First-principles data

With EAM (force field), we obtain for D023 zirconium trialuminide a cell volume per atom of 18.5 Å³ per atom. Experimentally, it has a volume of 17.28 Å³/atom (diffraction). Calculations on ordered InP$_{0.75}$As$_{0.25}$ (Amm2) with GFN1-xTB (tight binding) yield a cell volume per atom of 26.9 Å³ per atom. Calculations on Hf2Ti3VN6 (Cm) (+0.5% uniaxial strain along [001]) with r²SCAN yield a cell volume per atom of 10.2 Å³ per atom. With PW91, we obtain for Zn$_{2}$Na (P6/mmm) (at 16 GPa) a cell volume per atom of 14.6 Å³ per atom. With optB88-vdW, we obtain for InGaN2 (P3m1) a cell volume per atom of 14.1 Å³ per atom. Calculations on MoTi$_{2}$N$_{3}$ (P$\bar{3}$m1) (at 1.5 GPa) with PBEsol yield a cell volume per atom of 9.4 Å³ per atom. With PBEsol, we obtain for PtCu$_{4}$Co$_{3}$ (P3m1) a cell volume per atom of 11.7 Å³ per atom. Calculations on AlGa$_{2}$In$_{3}$N$_{6}$ (Cm) with r²SCAN+D3(BJ) yield a cell volume per atom of 13.1 Å³ per atom.